First-principles data

When monoclinic ordered In0.5Ga0.5P (No. 8) is calculated with PBE0@PBE, the calculated Eg^dir is 2.434 eV. Measurements on In0.5Ga0.5P (alloy, F-43m) find a band gap of 1.98 eV.
We ran r2SCAN meta-GGA on tetragonal Ti2PbBaO6 (No. 123) (remark: doubtful) and found that its average electron effective mass is 0.69 m₀.
When trigonal BeCd3Se2Te2 (No. 156) is calculated with SevenNet-l3i5+D3(BJ) (machine-learned potential), the bulk modulus B0 is 47 GPa.
When tetragonal GaNiRuTi (No. 99) is calculated with PET-OMat-S (machine-learned potential), the lowest zone-center optical phonon frequency (negative if imaginary) is 150.7 cm-1.
We ran DFT (PBEsol) on cubic CoMo3 (No. 223) and found that its volume per atom is 14 Å3/atom.
We ran DFT (PBE) on TiRh3 (Pm-3m) (on the lattice of HfRh3) and found that its density of states within about 0.2 eV of the Fermi energy is 1.036 states/eV per atom and its average Fermi velocity is 3.668 10⁵ m/s.
When tetragonal ordered Hf0.25Zr0.75O2 (No. 115) ((001) in-plane biaxial strain of +0.5%) is calculated with DFT (PBEsol), the strain energy Es is 0.837 meV per atom and the half-trace of the in-plane stress tensor (compression negative) is 2.855 GPa.
When trigonal Ga2AlAs3 (No. 156) is calculated with DFT (PBEsol), the Voigt–Reuss–Hill shear modulus is 41.87 GPa, the VRH-averaged elastic modulus E is 104.8 GPa, the Poisson's ratio (Voigt–Reuss–Hill average) is 0.252, the hardness (Vickers, empirical estimate) is 6.323 GPa and the aggregate compressional wave velocity VP is 5.154 km s⁻¹.
When tetragonal Al2CuNiRu (No. 107) (in the RuNiAgAl2 lattice) is calculated with DFT (PBEsol), the density of states within about 0.2 eV of the Fermi energy is 0.573 states/eV per atom.
We ran GW (G0W0 from LDA) on cubic ZrO2 (Fm-3m) (at 10 GPa) and found that its calculated Eg^dir is 5.397 eV. Experimentally, ZrO2 (monoclinic, P21/c) at ambient pressure has a smallest direct gap of 5.3 eV (electron energy loss spectroscopy).
When a 2D sheet of SnTiSe4 (biaxially strained in plane by +1.6%) is calculated with DFT (PBEsol), the workfunction is 5.9 eV.
We ran HSE06@PBE on trigonal PtRb2C2 (No. 164) and found that its calculated Eg^dir is 1.893 eV.
When a sheet of Ta2Te3S is calculated with DFT (PBEsol) (remark: doubtful), the workfunction is 5.1 eV.
We ran DFT (PBEsol) on rhombohedral Zn5MgS6 (No. 146) and found that its volume per atom is 20 Å3/atom.
We ran r2SCAN meta-GGA on BaTiGe (P4/nmm) and found that its unit-cell parameter a is 4.303 Å, its unit-cell edge length c is 10.57 Å, its density is 4.373 g/cm3, its mean distance to the closest neighbouring atom is 2.897 Å, its smallest first-neighbour distance of titanium is 2.616 Å and its longest Ti bond length in the first coordination shell is 2.616 Å.
When tetragonal Sn7ZnO8 (No. 107) is calculated with MACE-MPA-0+D3(BJ) (machine-learned potential), the Voigt–Reuss–Hill shear modulus is 19.35 GPa, the VRH-averaged elastic modulus E is 52.05 GPa, the second-order elastic constant C11 is 93.14 GPa, the second-order elastic constant C12 is 82.01 GPa, the second-order elastic constant C13 is 35.70 GPa and the second-order elastic constant C33 is 56.93 GPa.
We ran DFT (PBEsol) on cubic CoMnS (No. 216) and found that its volume per atom is 13 Å3/atom.
We ran DFT (PBEsol) on orthorhombic VTiGe2 (No. 47) and found that its volume per atom is 15 Å3/atom.
We ran DFT (PBE) on CdSiBi2 (P-4m2) and found that its bulk modulus B0 is 25 GPa.
When monoclinic In2Ga2SbBi3 (No. 6) is calculated with DFT (PBEsol) (remark: doubtful), the density of states within about 0.2 eV of the Fermi energy is 0.279 states/eV per atom.
When a 2D sheet of WSSe is calculated with DFT (PBEsol), the ionization potential is 5.4 eV.
When P-gold monobromide is calculated with PBE+D3(BJ), the lowest zone-center optical phonon frequency (negative if imaginary) is 21.71 cm-1.
We ran r²SCAN+rVV10 on GeSb2Te4 (R-3m) (+2% uniaxial strain along [1-100]) (remark: doubtful) and found that its density of states within about 0.2 eV of the Fermi energy is 0.329 states/eV per atom.
When Nb3Mo3Co7 (R3m) (+2% uniaxial strain along [0001]) is calculated with r2SCAN meta-GGA, the volume per atom is 13 Å3/atom.
When orthorhombic TiZrHfN3 (No. 44) (uniaxial strain ε = -1.6% along [100]) is calculated with DFT (PBEsol), the volume per atom is 11 Å3/atom.
We ran MACE-MPA-0+D3(BJ) (machine-learned potential) on rhombohedral Sb2Te2S (No. 160) (remark: without LO-TO splitting) and found that its ω_max(Γ) is 221 cm-1.
When tetragonal Pd2CoFe9 (No. 123) ((001) in-plane biaxial strain of +0.75%) is calculated with DFT (PBEsol), the magnetization M is 2.2 μ_B/atom.
When trigonal SnNiAuIn (No. 156) is calculated with MACE-MPA-0 (machine-learned potential), the bulk modulus B0 is 83 GPa.
We ran PET-OMat-S (machine-learned potential) on tetragonal AuLi3Cl4 (No. 139) (remark: without LO-TO splitting) and found that its ω_max(Γ) is 234 cm-1.
We ran DFT (PBEsol) on cubic TiHfSnBaO6 (No. 216) and found that its directional harmonic mean hole mass ⟨1/mh*⟩⁻¹ is 0.819 m₀.
We ran r2SCAN meta-GGA on monoclinic CaCdMg2Se4 (No. 8) ((001) in-plane biaxial strain of +3%) and found that its unit-cell parameter a is 16.50 Å, its unit cell dimension b is 4.484 Å, its unit-cell edge length c is 7.350 Å, its density is 3.625 g/cm3, its mean distance to the closest neighbouring atom is 2.626 Å and its smallest first-neighbour distance of magnesium is 2.574 Å.
We ran DFT (PBE) on InGaTe2 (I222) and found that its volume per atom is 31 Å3/atom.